Q: What does hybrid DFT (HSE06) give for SnSiGe2 (P-4m2) (+1.2% uniaxial strain along [001])?
A: The computed band gap is 0.44 eV.

Task: estimate the DFT (PBEsol) result for GeRu2Si (#4) (+1.6% strain along the [001] axis, no transverse cell relaxation).
Answer: mean distance to the nearest neighbour 2.417 Å, shortest distance from Ru to its first shell of neighbours 2.401 Å and longest distance from Ru to its first shell of neighbours 2.962 Å

Task: estimate the PET-OMat-S (machine-learned potential) result for O6SnSr2Ti (#123).
Answer: volume 13.1 Å³/atom

Q: What does PET-MAD-S 1.6 (machine-learned potential) give for H5K3Zn (#140) (-0.75% (001) biaxial strain)?
A: The energy relative to the unstrained cell is 0.208 meV/atom and the mean in-plane stress, positive in tension is -0.263 GPa.

Task: estimate the PBE+U result for O4SiTi (#65).
Answer: hole mass (harmonic mean over directions) 1.798 m_e, shear modulus (Hill average) 142.1 GPa, Young's modulus (Hill average) 354.3 GPa, Poisson's ratio (Hill average) 0.247 and longitudinal speed of sound in a polycrystal 10.14 km/s

Task: estimate the HSE06@PBE result for Ge2SiN4 (Cc) (at 16 GPa).
Answer: computed smallest direct gap 4.951 eV

Task: estimate the HSE06@PBE result for tetragonal O3SnSr (+3% (100) biaxial strain).
Answer: computed band gap 2.90 eV
Experiment gives unstrained O3SnSr (Pnma) a band gap of 3.9 eV (powder, 295 K, UV-Vis-NIR reflectance).

Q: What does MACE-MPA-0 (machine-learned potential) give for AsIn3NP (#156)?
A: The volume is 23.7 Å³/atom.